First-principles data

Compound	Space group	Case	experiment	Functional	Remark	Result
titanium monosulfide	P-6m2	-	TiS (R-3m): volume = 14.86 Å³/atom (diffraction)	DFT (LDA)	-	volume 14 Å³ per atom
Ni3CuSn2	P-6m2	-	-	DFT-PBE	-	volume 14 Å³ per atom
titanium aluminide	P4/nmm	(100) surface plane, 5.6 Å slab	-	r2SCAN+rVV10	doubtful: it includes the strain energy of another functional's geometry	surface energy 1.8 J/m²
Ti5Nb	P6/mmm	neutral Nb-on-Ti antisite (Nb_Ti) (14-fold site), 36-atom host supercell, Ti-rich regime	-	DFT-PBE	-	defect formation energy 0.1 eV